When a neutral vacant Al site (15-fold site) in Fe5Al3B2 (P4/mbm) (40-atom cell) is calculated with DFT-HSE06, the density of states within about 0.4 eV of the Fermi level is 0.265 states/eV per atom, the spin polarisation near the Fermi level is -19.86 % and the largest spin moment on one atom is 2.432 μB.
When a BaNiGa3(100) slab (I4mm) (4.4 Å film) is calculated with DFT-r2SCAN, the surface energy is 0.82 J/m².
When substitutional Cl on the O site (next to 1 Cu and 2 Mo) in copper molybdate-III (P-1) (12.5% Cl) is calculated with DFT-PBEsol (remark: not the ground state), the density of states within about 0.4 eV of the Fermi level is 0.335 states/eV per atom, the spin polarisation near the Fermi level is -55.29 %, the net spin moment of the cell is 1 μB and the largest spin moment on one atom is 0.411 μB.
We ran r²SCAN+D3(BJ)-ATM on a Mg4Zn3(0001) slab (P63/m) (9.2 Å film) and found that its surface energy is 0.82 J/m².
When the (10-10) surface of Ca3Au2AgIn3 (P-62m) (20.5 Å film) is calculated with DFT-r2SCAN (remark: doubtful), the density of states within about 0.2 eV of the Fermi level is 0.432 states/eV per atom.
We ran HSEsol on substitutional Cs on the Ba site (site 1 of 3) in Ba6Ga2O (P21/c) (1 in 24) and found that its density of states within about 0.4 eV of the Fermi level is 0.769 states/eV per atom.
When Li substituting for Ga in Mo2Ga2C (P63/mmc) (1 in 16) is calculated with DFT-HSE06, the density of states within about 0.4 eV of the Fermi level is 0.352 states/eV per atom.
We ran DD-r²SCANH+SOC on RbGaH2 (Pnma) and found that its calculated widest gap near the Fermi level is 2.740 eV and its calculated gap between filled and empty levels is 2.740 eV.
When Ge substituting for P in CsNaPH (P3m1) (16.7% Ge) is calculated with DFT-PBEsol, the net spin moment of the cell is 1 μB and the largest spin moment on one atom is 0.060 μB.
We ran vdW-DF2 on RuNi5Cu2 (Immm) and found that its density of states within about 0.4 eV of the Fermi level is 1.433 states/eV per atom, its spin polarisation near the Fermi level is -13.33 % and its largest spin moment on one atom is 0.533 μB.
We ran HISS on substitutional Ni on the Ir site in IrPtSn4 (P4/mmm) (1 in 4) and found that its density of states within about 0.4 eV of the Fermi level is 0.225 states/eV per atom.
We ran DFT-r2SCAN on KMg3CdP3 (Pmm2) and found that its mean electron effective mass is 0.41 electron masses.
We ran DFT-HSE06 on a Rh2Zn4GeSi(11-20) slab (P-6m2) (4.1 Å film) and found that its calculated band gap is 0.00 eV.
We ran MACE-MPA-0 (machine-learned potential) on a neutral O interstitial defect in Cu2In (Cmcm) (36-atom cell, Cu-rich) and found that its formation energy is -1.26 eV.
When ScNi2Ge3 (I4/mmm) is calculated with PET-OMat-S (machine-learned potential), the lowest optical phonon at the zone centre (negative if imaginary) is 50.49 cm⁻¹.
When ScInAlN3 (C2/c) is calculated with TM, the mean electron effective mass is 0.62 electron masses.
We ran DFT-PBEsol on Y3Pt2AgIn3 (P-62m) and found that its formation energy is -0.87 eV per atom.
We ran DFT-PBEsol on substitutional Ag on the Ta site in Ta2GaC MAX phase (1 in 16) and found that its density of states within about 0.4 eV of the Fermi level is 0.350 states/eV per atom.
We ran mBEEF on Rb2WClI2Br3 (Fmm2) and found that its density of states within about 0.4 eV of the Fermi level is 0.846 states/eV per atom.
When a SrZn2P2(11-20) slab (P-3m1) (6.1 Å film) is calculated with DFT-HSE06, the ionization potential is 4.30 eV. As measured, SrZn2P2 (P-3m1) has an ionisation energy of 5 eV (powder, photoelectron yield spectroscopy).
We ran HISS on an InGa2Al2Sb5(010) slab (Cm) (8.8 Å film) and found that its calculated smallest direct gap is 1.612 eV.
We ran AM05 on an Y2Pt2Bi(100) slab (P4/mbm) (3.9 Å film) and found that its density of states within about 0.2 eV of the Fermi level is 0.264 states/eV per atom.
When Ba2MgBi2 (Ibam) is calculated with vdW-DF-C09, the calculated band gap is 0.80 eV.
When substitutional Cl on the O site (site 1 of 2) in AcCd2BiO6 (R3) (1 in 18) is calculated with DFT-r2SCAN (remark: doubtful: the moment doesn't fit the electron count, so bands are partly filled on this k-mesh), the net spin moment of the cell is 0.875 μB and the largest spin moment on one atom is 0.192 μB.
We ran r²SCAN+rVV10 on Co3Ni2Cu3 (R3m) and found that its density of states within about 0.4 eV of the Fermi level is 0.774 states/eV per atom, its spin polarisation near the Fermi level is -59.40 % and its largest spin moment on one atom is 1.943 μB.
We ran MS1 on SnGe2Te6 (C2/c) and found that its calculated band gap is 0.42 eV.
When a Co2NiCu2(10-11) slab (R-3m) (6.4 Å film) is calculated with vdW-DF2, the net magnetic moment is 0.82 μB per atom.
When SnBGe10 (P1) (far pair) is calculated with DFT (LDA) (remark: doubtful: it includes the strain energy of another functional's geometry), the interaction energy of the pair (negative for attraction) is 0.124 eV.
When substitutional Ba on the Rb site in RbBeCl3 (C2/m) (1 in 6) is calculated with DFT (LDA) (remark: doubtful), the net spin moment of the cell is 0.169 μB and the largest spin moment on one atom is 0.010 μB.
When the (10-10) surface of Ti3IrCo2 (P-3m1) (7.3 Å film) is calculated with BEEF-vdW (remark: doubtful: it includes the strain energy of another functional's geometry), the surface energy is 2.21 J/m².
We ran DFT-r2SCAN on substitutional As on the C site (site 1 of 3) in Si4C3Ge (Pmn21) (1 in 12) and found that its lattice constant a is 3.309 Å, its lattice constant b is 5.795 Å, its lattice constant c is 10.98 Å, its mean distance from the doped site to its 4 nearest neighbours is 2.267 Å and its change in volume per atom is 5.100 %.
We ran DFT-PBEsol on Ru4GeSi3 (P4/mmm) (remark: without LO-TO splitting) and found that its highest zone-center phonon frequency is 464 cm⁻¹.